Computed values

Sc₄MgAl₃ (P4/mmm, no. 123) | DFT-r2SCAN | modulus of rigidity: 47.2 GPa | Young's modulus: 117 GPa | Poisson ratio: 0.24 | crystallographic density D_x: 2.96 g/cc | bulk modulus (K): 74.4 GPa | universal anisotropy: 4.1
Ca₂AgZn₂ (C2/c, no. 15) | DFT-r2SCAN | modulus of rigidity: 14.7 GPa | Young's modulus: 39.7 GPa | Poisson ratio: 0.35 | crystallographic density D_x: 4.60 g/cc | bulk modulus (K): 43.3 GPa | universal anisotropy: 1.8
Mg₆AlBi (Amm2, no. 38) | DFT-r2SCAN | modulus of rigidity: 15.8 GPa | Young's modulus: 42.2 GPa | Poisson ratio: 0.34 | crystallographic density D_x: 3.50 g/cc | bulk modulus (K): 43.8 GPa | universal anisotropy: 0.42
Ti₅Mn₄ (P3̄m1, no. 164) | DFT-r2SCAN | modulus of rigidity: 53.3 GPa | Young's modulus: 130 GPa | Poisson ratio: 0.22 | crystallographic density D_x: 5.73 g/cc | bulk modulus (K): 78.3 GPa | universal anisotropy: 0.11
ZnFe₂(SeO₃)₄ (Pc, no. 7) | r²SCAN+U | modulus of rigidity: 26.7 GPa | Young's modulus: 68.5 GPa | Poisson ratio: 0.28 | crystallographic density D_x: 4.26 g/cc | bulk modulus (K): 52.8 GPa | universal anisotropy: 0.25
Bi₂Se (P3̄m1, no. 164) | r²SCAN+rVV10 | modulus of rigidity: 19.4 GPa | Young's modulus: 49.6 GPa | Poisson ratio: 0.27 | crystallographic density D_x: 8.67 g/cc | bulk modulus (K): 33.2 GPa | universal anisotropy: 2.2
La3AgAl3 (C2/m) | DFT-r2SCAN | modulus of rigidity: 19.7 GPa | Young's modulus: 50.6 GPa | Poisson ratio: 0.28 | crystallographic density D_x: 5.52 g/cc | bulk modulus (K): 28.6 GPa | universal anisotropy: 4.7
Sc₂MnFeGe₂ (Ibam, no. 72) | DFT-r2SCAN | modulus of rigidity: 69.0 GPa | Young's modulus: 167 GPa | Poisson ratio: 0.21 | crystallographic density D_x: 5.62 g/cc | bulk modulus (K): 95.9 GPa | universal anisotropy: 0.41
LaScB₁₂ (P4/mmm, no. 123) | DFT-r2SCAN | modulus of rigidity: 83.2 GPa | Young's modulus: 215 GPa | Poisson ratio: 0.29 | crystallographic density D_x: 3.76 g/cc | bulk modulus (K): 175 GPa | universal anisotropy: 5.6
LaBiO₂Se (P2₁/m, no. 11) | DFT-r2SCAN | modulus of rigidity: 17.1 GPa | Young's modulus: 47.9 GPa | Poisson ratio: 0.40 | crystallographic density D_x: 7.18 g/cc | bulk modulus (K): 77.2 GPa | universal anisotropy: 25
InAl2C (P63/mmc) | DFT-r2SCAN | modulus of rigidity: 62.6 GPa | Young's modulus: 158 GPa | Poisson ratio: 0.26 | crystallographic density D_x: 5.08 g/cc | bulk modulus (K): 107 GPa | universal anisotropy: 2.4
LaCuAl₄ (Cmcm, no. 63) | DFT-r2SCAN | modulus of rigidity: 59.4 GPa | Young's modulus: 144 GPa | Poisson ratio: 0.21 | crystallographic density D_x: 4.59 g/cc | bulk modulus (K): 83.0 GPa | universal anisotropy: 0.15
Sc3Ni2Ga (P4/mmm) | DFT-r2SCAN | modulus of rigidity: 47.0 GPa | Young's modulus: 123 GPa | Poisson ratio: 0.30 | crystallographic density D_x: 5.36 g/cc | bulk modulus (K): 104 GPa | universal anisotropy: 0.46
Sr₃Al₂SnO₉ (P3̄m1, no. 164) | DFT-r2SCAN | modulus of rigidity: 80.9 GPa | Young's modulus: 208 GPa | Poisson ratio: 0.29 | crystallographic density D_x: 5.45 g/cc | bulk modulus (K): 164 GPa | universal anisotropy: 0.03
BaAg₂TiSe₃S (P1, no. 1) | r²SCAN+rVV10 | modulus of rigidity: 14.8 GPa | Young's modulus: 39.5 GPa | Poisson ratio: 0.34 | crystallographic density D_x: 5.35 g/cc | bulk modulus (K): 39.5 GPa | universal anisotropy: 0.59
BiIn₃Te₄ (Immm, no. 71) | r²SCAN+rVV10 | modulus of rigidity: 14.3 GPa | Young's modulus: 38.9 GPa | Poisson ratio: 0.36 | crystallographic density D_x: 7.13 g/cc | bulk modulus (K): 46.7 GPa | universal anisotropy: 0.70
MnTi(PO₄)₂ (P2₁/m, no. 11) | r²SCAN+U | modulus of rigidity: 39.5 GPa | Young's modulus: 94.6 GPa | Poisson ratio: 0.20 | crystallographic density D_x: 3.33 g/cc | bulk modulus (K): 51.3 GPa | universal anisotropy: 0.79
Y₂GaSe (Cmcm, no. 63) | DFT-r2SCAN | modulus of rigidity: 51.0 GPa | Young's modulus: 126 GPa | Poisson ratio: 0.23 | crystallographic density D_x: 5.68 g/cc | bulk modulus (K): 78.1 GPa | universal anisotropy: 0.68
Ti2NiPtGa2 (P-6m2) | DFT-r2SCAN | modulus of rigidity: 64.6 GPa | Young's modulus: 171 GPa | Poisson ratio: 0.32 | crystallographic density D_x: 9.30 g/cc | bulk modulus (K): 157 GPa | universal anisotropy: 0.43
clausthalite (PbSe) | r²SCAN+rVV10 | modulus of rigidity: 30.6 GPa | Young's modulus: 77.2 GPa | Poisson ratio: 0.26 | crystallographic density D_x: 8.21 g/cc | bulk modulus (K): 54.4 GPa | universal anisotropy: 2.1 [observed: shear modulus 26.2 GPa (isotropic average of measured elastic constants), Young's modulus 66.9 GPa (clausthalite), Poisson's ratio 0.27 (polycrystal), density 8.15 g/cm³ (cubic), bulk modulus 47.9 GPa (rock salt, 298 K, high-pressure neutron powder diffraction)]
Ca₂ScPt₃Si₄ (P4̄m2, no. 115) | DFT-r2SCAN | modulus of rigidity: 39.9 GPa | Young's modulus: 108 GPa | Poisson ratio: 0.35 | crystallographic density D_x: 7.45 g/cc | bulk modulus (K): 117 GPa | universal anisotropy: 0.16
In₃Al₁₃S₂₁ (Cm, no. 8) | DFT-r2SCAN | modulus of rigidity: 19.7 GPa | Young's modulus: 47.8 GPa | Poisson ratio: 0.21 | crystallographic density D_x: 2.64 g/cc | bulk modulus (K): 27.9 GPa | universal anisotropy: 0.27
Ca₃NiTiO₆ (R3̄c, no. 167) | r²SCAN+U | modulus of rigidity: 70.3 GPa | Young's modulus: 177 GPa | Poisson ratio: 0.26 | crystallographic density D_x: 4.08 g/cc | bulk modulus (K): 121 GPa | universal anisotropy: 0.40
Ge2TeSe (Pm) | r²SCAN+rVV10 | modulus of rigidity: 24.9 GPa | Young's modulus: 61.3 GPa | Poisson ratio: 0.23 | crystallographic density D_x: 5.73 g/cc | bulk modulus (K): 34.0 GPa | universal anisotropy: 3.6 [observed: Ge2TeSe (alloy, R3m): bulk modulus 43 GPa (synchrotron powder XRD in a diamond anvil cell)]
CaAgIn₂ (Cmcm, no. 63) | DFT-r2SCAN | modulus of rigidity: 31.8 GPa | Young's modulus: 80.0 GPa | Poisson ratio: 0.26 | crystallographic density D_x: 6.51 g/cc | bulk modulus (K): 55.3 GPa | universal anisotropy: 0.45
Sc₃Ag₃Au₂ (P6̄2m, no. 189) | DFT-r2SCAN | modulus of rigidity: 39.1 GPa | Young's modulus: 103 GPa | Poisson ratio: 0.32 | crystallographic density D_x: 9.03 g/cc | bulk modulus (K): 94.3 GPa | universal anisotropy: 0.15
PdIn₆Ga₂O₈ (Fm3̄m, no. 225) | DFT-r2SCAN | modulus of rigidity: 58.3 GPa | Young's modulus: 153 GPa | Poisson ratio: 0.32 | crystallographic density D_x: 7.04 g/cc | bulk modulus (K): 139 GPa | universal anisotropy: 0.57
MnNiAl₂ (P4/mmm, no. 123) | DFT-r2SCAN | modulus of rigidity: 66.7 GPa | Young's modulus: 170 GPa | Poisson ratio: 0.27 | crystallographic density D_x: 5.48 g/cc | bulk modulus (K): 126 GPa | universal anisotropy: 4.7
Hf₄GaAlC₂ (P6̄m2, no. 187) | DFT-r2SCAN | modulus of rigidity: 113 GPa | Young's modulus: 269 GPa | Poisson ratio: 0.20 | crystallographic density D_x: 10.6 g/cc | bulk modulus (K): 147 GPa | universal anisotropy: 0.02
Sr₃NbV₂O₉ (P2, no. 3) | r²SCAN+U | modulus of rigidity: 106 GPa | Young's modulus: 264 GPa | Poisson ratio: 0.25 | crystallographic density D_x: 5.50 g/cc | bulk modulus (K): 173 GPa | universal anisotropy: 0.01
C₁₄H₈CuN₈ (Cc, no. 9) | r²SCAN+rVV10 | modulus of rigidity: 3.7 GPa | Young's modulus: 10.3 GPa | Poisson ratio: 0.39 | crystallographic density D_x: 1.75 g/cc | bulk modulus (K): 14.9 GPa | universal anisotropy: 2.2
LaPd₈ (I4/mmm, no. 139) | DFT-r2SCAN | modulus of rigidity: 35.0 GPa | Young's modulus: 97.2 GPa | Poisson ratio: 0.39 | crystallographic density D_x: 11.1 g/cc | bulk modulus (K): 145 GPa | universal anisotropy: 1.8